DFT results

We ran PBEsol on HSE06 bands+SOC on CaSr2Sb2 (P-3m1) and found that its mean mobility of electrons over crystal directions at room temperature is 98.90 cm² V⁻¹ s⁻¹, its basal-plane electron mobility at room temperature is 93.28 cm² V⁻¹ s⁻¹, its mobility of electrons parallel to the c axis at room temperature is 110.2 cm² V⁻¹ s⁻¹, its p-type carrier mobility at room temperature (orientational average) is 84.57 cm² V⁻¹ s⁻¹, its hole mobility in the ab plane at room temperature is 39.20 cm² V⁻¹ s⁻¹ and its μ<sub>h</sub> (∥ c, 300 K) is 175.3 cm² V⁻¹ s⁻¹.
When InGaAl2N4 (I-42m) (+1.2% biaxial strain in the (001) plane) is calculated with PBEsol on HSE06 bands+SOC, the mean mobility of electrons over crystal directions at room temperature is 942.0 cm² V⁻¹ s⁻¹, the μ<sub>n</sub> (∥ strain plane, avg., 300 K) is 995.8 cm² V⁻¹ s⁻¹, the electron mobility μ<sub>e</sub> normal to the strain plane at room temperature is 834.4 cm² V⁻¹ s⁻¹, the p-type carrier mobility at room temperature (orientational average) is 59.06 cm² V⁻¹ s⁻¹, the average μ<sub>h</sub> in the strain plane at room temperature is 58.59 cm² V⁻¹ s⁻¹ and the μ<sub>h</sub> (300 K, perpendicular to the strained plane) is 60.01 cm² V⁻¹ s⁻¹.
We ran PBEsol on HSE06 bands+SOC on YAuSe<sub>2</sub> (R-3m) and found that its mean mobility of electrons over crystal directions at room temperature is 25.36 cm² V⁻¹ s⁻¹, its basal-plane electron mobility at room temperature is 23.05 cm² V⁻¹ s⁻¹, its mobility of electrons parallel to the c axis at room temperature is 29.99 cm² V⁻¹ s⁻¹, its p-type carrier mobility at room temperature (orientational average) is 91.03 cm² V⁻¹ s⁻¹, its hole mobility in the ab plane at room temperature is 75.88 cm² V⁻¹ s⁻¹ and its μ<sub>h</sub> (∥ c, 300 K) is 121.3 cm² V⁻¹ s⁻¹.
We ran PBEsol on HSE06 bands+SOC on SrPH (R3m) and found that its mean mobility of electrons over crystal directions at room temperature is 66.02 cm² V⁻¹ s⁻¹, its basal-plane electron mobility at room temperature is 63.20 cm² V⁻¹ s⁻¹, its mobility of electrons parallel to the c axis at room temperature is 71.65 cm² V⁻¹ s⁻¹, its p-type carrier mobility at room temperature (orientational average) is 66.71 cm² V⁻¹ s⁻¹, its hole mobility in the ab plane at room temperature is 71.56 cm² V⁻¹ s⁻¹ and its μ<sub>h</sub> (∥ c, 300 K) is 57.02 cm² V⁻¹ s⁻¹.
When Sr3Se2Te (P-3m1) is calculated with PBEsol on HSE06 bands+SOC, the mean mobility of electrons over crystal directions at room temperature is 55.17 cm² V⁻¹ s⁻¹, the basal-plane electron mobility at room temperature is 55.21 cm² V⁻¹ s⁻¹ and the mobility of electrons parallel to the c axis at room temperature is 55.10 cm² V⁻¹ s⁻¹.
We ran PBEsol on HSE06 bands+SOC on MgCdSTe (Pmm2) (-1.5% (001) biaxial strain) and found that its mean mobility of electrons over crystal directions at room temperature is 322.8 cm² V⁻¹ s⁻¹, its μ<sub>n</sub> (∥ strain plane, avg., 300 K) is 313.2 cm² V⁻¹ s⁻¹, its electron mobility μ<sub>e</sub> normal to the strain plane at room temperature is 342.1 cm² V⁻¹ s⁻¹, its p-type carrier mobility at room temperature (orientational average) is 45.20 cm² V⁻¹ s⁻¹, its average μ<sub>h</sub> in the strain plane at room temperature is 58.83 cm² V⁻¹ s⁻¹ and its μ<sub>h</sub> (300 K, perpendicular to the strained plane) is 17.96 cm² V⁻¹ s⁻¹.
When zinc-blende CdTe (F-43m) (-1% biaxial strain in the (111) plane) is calculated with PBEsol on HSE06 bands+SOC, the mean mobility of electrons over crystal directions at room temperature is 1228 cm² V⁻¹ s⁻¹, the μ<sub>n</sub> (∥ strain plane, avg., 300 K) is 1223 cm² V⁻¹ s⁻¹, the electron mobility μ<sub>e</sub> normal to the strain plane at room temperature is 1238 cm² V⁻¹ s⁻¹, the p-type carrier mobility at room temperature (orientational average) is 120.8 cm² V⁻¹ s⁻¹, the average μ<sub>h</sub> in the strain plane at room temperature is 146.7 cm² V⁻¹ s⁻¹ and the μ<sub>h</sub> (300 K, perpendicular to the strained plane) is 68.85 cm² V⁻¹ s⁻¹. In experiments on unstrained CdTe (F-43m), the electron mobility is 1000 cm²/(V s) (298 K) and the hole mobility is 104 cm²/(V s) (300 K).
We ran PBEsol on HSE06 bands+SOC on Ga<sub>2</sub>SeS (R3m) and found that its mean mobility of electrons over crystal directions at room temperature is 102.0 cm² V⁻¹ s⁻¹, its basal-plane electron mobility at room temperature is 101.0 cm² V⁻¹ s⁻¹, its mobility of electrons parallel to the c axis at room temperature is 103.8 cm² V⁻¹ s⁻¹, its μ<sub>n</sub> (∥ strain plane, avg., 300 K) is 101.0 cm² V⁻¹ s⁻¹, its electron mobility μ<sub>e</sub> normal to the strain plane at room temperature is 103.8 cm² V⁻¹ s⁻¹ and its p-type carrier mobility at room temperature (orientational average) is 79.42 cm² V⁻¹ s⁻¹. In the lab, Ga2SeS (alloy, P63/mmc) shows an electron mobility of 80 cm²/(V s) (1.5e+12 carriers per cm³, 295 K, Hall mobility, Hall effect).
We ran PBEsol on HSE06 bands+SOC on Ba<sub>2</sub>SeTe (R-3m) and found that its mean mobility of electrons over crystal directions at room temperature is 44.31 cm² V⁻¹ s⁻¹, its basal-plane electron mobility at room temperature is 44.52 cm² V⁻¹ s⁻¹ and its mobility of electrons parallel to the c axis at room temperature is 43.90 cm² V⁻¹ s⁻¹.
We ran PBEsol on HSE06 bands+SOC on zinc-blende SiGe (applied [001]–[110] shear of +4.5%) and found that its mean mobility of electrons over crystal directions at room temperature is 411.6 cm² V⁻¹ s⁻¹ and its p-type carrier mobility at room temperature (orientational average) is 3840 cm² V⁻¹ s⁻¹.
We ran PBEsol on HSE06 bands+SOC on MgZnS<sub>2</sub> (R3m) (-3% (0001) biaxial strain) and found that its mean mobility of electrons over crystal directions at room temperature is 335.7 cm² V⁻¹ s⁻¹, its μ<sub>n</sub> (∥ strain plane, avg., 300 K) is 325.6 cm² V⁻¹ s⁻¹, its electron mobility μ<sub>e</sub> normal to the strain plane at room temperature is 355.8 cm² V⁻¹ s⁻¹, its p-type carrier mobility at room temperature (orientational average) is 26.36 cm² V⁻¹ s⁻¹, its average μ<sub>h</sub> in the strain plane at room temperature is 35.50 cm² V⁻¹ s⁻¹ and its μ<sub>h</sub> (300 K, perpendicular to the strained plane) is 8.081 cm² V⁻¹ s⁻¹.
When orthorhombic InS is calculated with PBEsol on HSE06 bands+SOC, the mean mobility of electrons over crystal directions at room temperature is 189.1 cm² V⁻¹ s⁻¹ and the p-type carrier mobility at room temperature (orientational average) is 138.4 cm² V⁻¹ s⁻¹. When it is measured, the electron mobility is 50 cm²/(V s) (orthorhombic).